{"formula": "fluorite-type SnO2", "xc": "DFT-PBE", "crystallographic density Dx [g/cm^3]": 7.352, "average nearest-neighbour interatomic distance [Å]": 2.228, "a [Å]": 5.144, "mean bond length between the Sn site and its 8 nearest neighbours [Å]": 2.228, "experiment": "SnO2 (cassiterite, P42/mnm): density = 6.95 g/cm³ (single crystal)"}
{"formula": "BiSbS2", "sg": "P3m1", "xc": "PBE+D3(BJ)", "ΔEf [eV/atom]": -0.4}
{"formula": "TaVO5", "sg": "I4mm", "xc": "DFT-PBE", "atomic volume [Å³ per atom]": 17, "experiment": "TaVO5 (Pnma): volume = 16.19 Å³/atom (diffraction)"}
{"formula": "ordered Sc0.5Al0.5N", "sg": "C2/m", "case": "+1.6% isotropic strain within the (010) plane", "xc": "CHGNet 0.3.0 (machine-learned potential)", "strain-induced change in total energy [meV per atom]": 5.857, "avg. in-plane stress (+ = tension) [GPa]": 5.723}
{"formula": "ordered Nb0.75Ta0.25Co3", "sg": "R-3m", "xc": "DFT (LDA)", "crystallographic density Dx [g/cm^3]": 10.77, "average nearest-neighbour interatomic distance [Å]": 2.514, "a [Å]": 5.030, "c [Å]": 24.64, "mean bond length between the Nb site and its 12 nearest neighbours [Å]": 2.515}
{"formula": "In3Al2GaSe6", "case": "sheet, uniaxially strained by +1.5% along a shortest lattice vector", "xc": "HSE06@PBE", "remark": "doubtful", "ionization potential (IP) [eV]": 6.6}
{"formula": "Ta2V3Mo3", "sg": "Pmm2", "xc": "DFT-PBE", "a [Å]": 3.143, "b [Å]": 4.503, "c [Å]": 8.782, "crystallographic density Dx [g/cm^3]": 10.72, "average nearest-neighbour interatomic distance [Å]": 2.655}
{"formula": "WMoCu5Ir", "sg": "Amm2", "xc": "DFT-PBEsol", "atomic volume [Å³ per atom]": 13}
{"formula": "ZnSnS2", "sg": "P4mm", "xc": "DFT (LDA)", "avg. Fermi velocity vF [10⁵ m/s]": 4.725, "elastic stiffness c11 [GPa]": -13.42, "elastic stiffness c12 [GPa]": 224.8, "elastic stiffness c13 [GPa]": 16.01, "elastic stiffness c33 [GPa]": 28.96, "elastic stiffness c44 [GPa]": 2.03}
{"formula": "Sn3Ta3C4Ge2", "sg": "P3m1", "xc": "DFT (LDA)", "average DOS within approximately ±0.4 eV of the Fermi level [states/eV per atom]": 0.461}
{"formula": "RuCoNiGe6", "sg": "Imm2", "case": "cell parameters taken from RuCoNiSi6", "xc": "PW91", "average DOS within approximately ±0.2 eV of the Fermi level [states/eV per atom]": 0.352}
{"formula": "rock-salt AgCl", "sg": "Fm-3m", "case": "+2.4% isotropic strain within the (111) plane", "xc": "DFT-PBE", "minimum optical phonon frequency ω_min at the Γ point (imaginary modes negative) [cm^-1]": 75.93}
{"formula": "Ag6AlSn", "sg": "Pmm2", "xc": "MACE-MPA-0 (machine-learned potential)", "Hill-averaged shear modulus GH [GPa]": 20.58, "Young's modulus (Voigt–Reuss–Hill average) [GPa]": 56.54, "VRH Poisson's ratio": 0.373, "polycrystalline longitudinal sound velocity [km s⁻¹]": 3.367, "vt (polycrystal) [km s⁻¹]": 1.513, "ΘD (elastic) [K]": 192.8}
{"formula": "Ta2O5", "sg": "I4/mmm", "case": "at 5 GPa", "xc": "HSE06@PBE", "calculated smallest valence-to-conduction band gap at the same k-point [eV]": 3.559, "experiment": "Ta2O5 (Amm2) at ambient pressure: band gap = 4.0 eV (powder, diffuse reflectance)"}
{"formula": "TlInS2-III", "sg": "P63/mmc", "case": "+1% isotropic strain within the (11-20) plane", "xc": "DFT-PBEsol", "atomic volume [Å³ per atom]": 23, "experiment": "unstrained TlInS2 (P63/mmc): volume = 23.63 Å³/atom (diffraction)"}
{"formula": "NiBe", "sg": "Pm-3m", "xc": "SevenNet-0 (machine-learned potential)", "atomic volume [Å³ per atom]": 9}
{"formula": "SrHf5", "sg": "P2/m", "case": "uniaxial [010] strain of +1.5%", "xc": "DFT (r2SCAN)", "longest Sr bond length in the first coordination shell [Å]": 3.624, "⟨ε⊥⟩ [%]": -0.344}
{"formula": "CoPd2NiGe4", "sg": "Pm", "case": "-1.5% isotropic strain within the (001) plane", "xc": "DFT-PBE", "atomic volume [Å³ per atom]": 15}
{"formula": "Ba3Co4Sn4", "sg": "I-43m", "xc": "DFT-PBE", "total magnetic moment per atom [μB per atom]": 0.0}
{"formula": "Cr3GaO", "sg": "Pm-3m", "case": "on the lattice of Cr3GaN", "xc": "PW91", "total magnetic moment per atom [μB per atom]": 0.0}
{"formula": "AlBN2", "sg": "P-6m2", "xc": "rev-vdW-DF2", "ΔEf [eV/atom]": -0.6}
{"formula": "ordered W0.75Mo0.25SeTe", "sg": "P3m1", "case": "-3% isotropic strain within the (0001) plane", "xc": "HSE06@PBE", "calculated Eg [eV]": 1.0}
{"formula": "In2GaAs2Sb", "sg": "Imm2", "case": "-1.5% isotropic strain within the (001) plane", "xc": "DFT-PBE", "longest As bond length in the first coordination shell [Å]": 2.675, "ε⊥ (normal to the (001) plane) [%]": 1.444}
{"formula": "MgSO4", "sg": "I-4", "xc": "PET-OMat-S (machine-learned potential)", "atomic volume [Å³ per atom]": 18, "experiment": "MgSO4 (Pnma): volume = 11.30 Å³/atom (4 K, diffraction)"}
{"formula": "MnZn", "sg": "Pm-3m", "xc": "DFT-PBE", "average DOS within approximately ±0.2 eV of the Fermi level [states/eV per atom]": 0.561, "avg. Fermi velocity vF [10⁵ m/s]": 3.225, "spin polarization around the Fermi energy [%]": -4.03, "largest local spin magnetic moment μ_spin [μB]": 2.947, "experiment": "Mn0.50Zn0.50 (alloy, β1, CsCl type, Pm-3m): ordered moment = 3.4 μB (for Mn, canted, total Mn moment, neutron diffraction)"}
{"formula": "Li2AuAlN2", "sg": "Pmn21", "xc": "DFT (r2SCAN)", "remark": "doubtful: the gap is so narrow that the bands may be crossed or inverted", "calculated smallest valence-to-conduction band gap at the same k-point [eV]": 0.353}
{"formula": "B2 LaHg", "xc": "DFT-PBE", "average DOS within approximately ±0.2 eV of the Fermi level [states/eV per atom]": 1.472, "avg. Fermi velocity vF [10⁵ m/s]": 3.134}
{"formula": "InBP2", "sg": "P-4m2", "case": "+2% biaxial strain in the (001) plane", "xc": "DFT-PBE", "atomic volume [Å³ per atom]": 19}
{"formula": "Ba2Cd2BiAsF2", "sg": "P4mm", "case": "+0.5% biaxial strain in the (001) plane", "xc": "DFT-PBE", "ε⊥ (normal to the (001) plane) [%]": -0.581}
{"formula": "YScAlN3", "sg": "Imm2", "xc": "WC", "calculated Eg [eV]": 0.5}
{"formula": "ScLuBiAlO6", "sg": "R3", "xc": "DFT (r2SCAN)", "minimum optical phonon frequency ω_min at the Γ point (imaginary modes negative) [cm^-1]": 110.3}
{"formula": "Hf5NbN6", "sg": "P-3m1", "xc": "MACE-MPA-0 (machine-learned potential)", "minimum optical phonon frequency ω_min at the Γ point (imaginary modes negative) [cm^-1]": 61.50}